Q: What does BEEF-vdW give for Sc2HfCu (P4/mmm) (-0.5% uniaxial strain along [001]) (remark: without LO-TO splitting)?
A: The highest Γ-point phonon frequency is 182 cm⁻¹.

Q: What does r2SCAN meta-GGA give for LaMnSbO₆ (P312) (remark: without LO-TO splitting)?
A: The highest Γ-point phonon frequency is 692 cm⁻¹.

Q: What does DFT (PBEsol) give for PbGeSiN4 (Imma) (remark: without LO-TO splitting)?
A: The highest Γ-point phonon frequency is 771 cm⁻¹.

Q: What does r2SCAN meta-GGA give for BaCaAu₂Ag₂ (P-3m1) (external pressure of 2 GPa) (remark: without LO-TO splitting)?
A: The highest Γ-point phonon frequency is 186 cm⁻¹.

Q: What does DFT (PBEsol) give for SrPb₃S₄ (Cmmm) (remark: without LO-TO splitting)?
A: The highest Γ-point phonon frequency is 244 cm⁻¹.

Task: estimate the EAM (force field) result for Cu2Au2Ag (C2/c) (remark: without LO-TO splitting).
Answer: highest Γ-point phonon frequency 198 cm⁻¹

Q: What does PET-OMAD-S (machine-learned potential) give for Tl₂Ga₂AlSb₅ (R3m) (remark: without LO-TO splitting)?
A: The highest Γ-point phonon frequency is 302 cm⁻¹.

Task: estimate the HSE06 hybrid DFT result for Sr₂CaInO (P4/mmm) (remark: without LO-TO splitting).
Answer: highest Γ-point phonon frequency 331 cm⁻¹

Q: What does r2SCAN meta-GGA give for LiFeO₆Cl (P312) (remark: without LO-TO splitting)?
A: The highest Γ-point phonon frequency is 811 cm⁻¹.

Q: What does DFT (PBEsol) give for RuCuZn (P4/nmm) (lattice parameters set to RuCuAl values) (remark: without LO-TO splitting)?
A: The highest Γ-point phonon frequency is 284 cm⁻¹.

Task: estimate the DFT (PBEsol) result for ZrAuCu4 (F-43m) (remark: without LO-TO splitting).
Answer: highest Γ-point phonon frequency 337 cm⁻¹

Q: What does PET-MAD-S 1.6 (machine-learned potential) give for chalcopyrite copper gallium sulfide (under biaxial strain of +1.5% in the (001) plane, other dimensions fixed) (remark: without LO-TO splitting)?
A: The highest Γ-point phonon frequency is 332 cm⁻¹.
Experimentally, unstrained CuGaS2 (chalcopyrite, I-42d) has a highest zone-centre phonon of 372 cm⁻¹ (Raman spectroscopy).

Task: estimate the DFT (PBEsol) result for Zn₃Se₂Te (Imm2) (+3% (001) biaxial strain) (remark: without LO-TO splitting).
Answer: highest Γ-point phonon frequency 209 cm⁻¹

Q: What does MACE-MPA-0 (machine-learned potential) give for Pb4Ta2O9 (P63/m) (remark: without LO-TO splitting)?
A: The highest Γ-point phonon frequency is 742 cm⁻¹.

Q: What does PET-OMat-S (machine-learned potential) give for BaIn₄GeSi₂ (P4/mmm) (remark: doubtful: it relaxed to a cell whose proportions differ from the given one's by over 8%; without LO-TO splitting)?
A: The highest Γ-point phonon frequency is 293 cm⁻¹.

Task: estimate the HSE06 hybrid DFT result for Rb2LuBiS4 (P2/m) (at 4 GPa) (remark: without LO-TO splitting).
Answer: highest Γ-point phonon frequency 287 cm⁻¹